DFT results

PbLaO2Br in I4mm was studied in PET-OMAD-S (machine-learned potential), where its isotropic shear modulus μ (Hill approximation) equals 24.67 GPa, its VRH-averaged elastic modulus E equals 60.53 GPa, its elastic stiffness c11 equals 99.31 GPa, its elastic stiffness c12 equals 18.38 GPa, its elastic stiffness c13 equals 12.69 GPa and its elastic stiffness c33 equals 58.17 GPa.
MgYAuAg in F-43m was studied in PET-OMAD-S (machine-learned potential) (remark: without LO-TO splitting), where its highest phonon wavenumber at q = 0 (without LO–TO splitting) equals 214 cm⁻¹.
ordered InP0.5Sb0.5 in R3m was studied in MACE-MPA-0 (machine-learned potential), where its bulk modulus K equals 48 GPa.
ordered LiHgTe0.5Se0.5 in C2/m was studied in HSE, where its aggregate shear-wave velocity VS equals 1.186 km/s and its Debye temperature derived from elastic moduli equals 131.1 K.
Within r²SCAN, pentacopper silicide in P-62m (-3% strain applied along the [11-20] axis) is found to have a DOS within ~0.2 eV of EF of 0.278 states/eV per atom, a ΔE vs. the undeformed cell of 3.431 meV/atom and a σ_uniaxial (tensile > 0) of -2.844 GPa.
Nb3WS8 in C2/m was studied in optB88-vdW (remark: doubtful: it includes the strain energy of another functional's geometry), where its E_form equals -1.06 eV/atom.
Rb2PdF5 in P4/mmm (+1.2% biaxial strain in the (100) plane) was studied in rev-vdW-DF2, where its atomic volume equals 20.0 Å³ per atom.
dhcp palladium (+0.8% strain applied along the [11-20] axis) was studied in LAK, where its atomic volume equals 16.4 Å³ per atom. As measured, unstrained Pd (Fm-3m) has a volume of 14.71 Å³/atom (diffraction).
BaAgZn2Ga in Imm2 (at 2 GPa) was studied in r²SCAN, where its d_max from Ag to its first coordination shell equals 2.640 Å and its relative volume change equals -3.480 %.
Within DFT-LDA, LiIrAs2O6 in R3 (remark: doubtful: it relaxed to a cell whose proportions differ from the given one's by over 8%) is found to have an E_form of -1.47 eV/atom.
Within MACE-MPA-0 (machine-learned potential), Sr2IrCd in Cm is found to have an isotropic shear modulus μ (Hill approximation) of 6.70 GPa, a VRH-averaged elastic modulus E of 18.11 GPa, a ν (Hill average) of 0.351, a speed of sound (longitudinal, polycrystalline) of 2.310 km/s, an aggregate shear-wave velocity VS of 1.107 km/s and a Debye temperature derived from elastic moduli of 111.8 K.
Within HSE, Ag2SnSb in R3m (remark: doubtful: it includes the strain energy of another functional's geometry) is found to have an E_form of 0.12 eV/atom.
Within MACE-MPA-0 (machine-learned potential), In4BAs5 in I-4 is found to have an elastic stiffness c44 of 30.65 GPa, a ν (Hill average) of 0.320, an empirical Vickers hardness estimate of 3.620 GPa, a speed of sound (longitudinal, polycrystalline) of 4.106 km/s, an aggregate shear-wave velocity VS of 2.111 km/s and a Debye temperature derived from elastic moduli of 237.3 K.
ordered LiCaBr0.5Cl2.5 in P1 was studied in HSE, where its computed Eg^dir equals 6.559 eV.
Y3ZrSn2 in P-4m2 was studied in PET-OMAD-S (machine-learned potential), where its elastic stiffness c44 equals 26.39 GPa, its ν (Hill average) equals 0.285, its speed of sound (longitudinal, polycrystalline) equals 4.161 km/s, its aggregate shear-wave velocity VS equals 2.281 km/s and its Debye temperature derived from elastic moduli equals 253.9 K.
SrMnRuP2 in I-4m2 was studied in PET-OMat-S (machine-learned potential) (remark: not the ground state), where its isotropic shear modulus μ (Hill approximation) equals 34.64 GPa, its VRH-averaged elastic modulus E equals 88.88 GPa, its elastic stiffness c11 equals 151.7 GPa, its elastic stiffness c12 equals 50.58 GPa, its elastic stiffness c13 equals 55.47 GPa and its elastic stiffness c33 equals 60.61 GPa.